{"compound": "Ba2Co2Al2F3", "space_group": "P4/nmm", "system": "no spin", "method": "DFT (r2SCAN)", "formation energy from the elements [eV per atom]": -2.1}
{"compound": "Tl3Mg2F7", "space_group": "Cmmm", "method": "DFT (r2SCAN)", "formation energy from the elements [eV per atom]": -2.9}
{"compound": "Li3AgMn2S4", "space_group": "I-4", "method": "BEEF-vdW", "formation energy from the elements [eV per atom]": -0.9}
{"compound": "Sr3CoN3", "space_group": "P6_3/m", "method": "DFT-PBEsol", "formation energy from the elements [eV per atom]": -0.6}
{"compound": "neodymium orthoferrite (NdFeO3)", "space_group": "Pnma", "experiment": "formation enthalpy = -1360 kJ/mol, or -2.819 eV/atom (compiled experimental thermochemistry)", "method": "hybrid DFT (HSE06)", "formation energy from the elements [eV per atom]": -2.7}
{"compound": "Pa2Sc2ZrPt5", "space_group": "Cmcm", "method": "DFT (r2SCAN)", "formation energy from the elements [eV per atom]": -1.2}
{"compound": "CaGeSi3", "space_group": "P63mc", "method": "DFT (r2SCAN)", "formation energy from the elements [eV per atom]": -0.2}
{"compound": "BiThTiTaO8", "space_group": "I-4", "method": "hybrid DFT (HSE06)", "formation energy from the elements [eV per atom]": -2.9}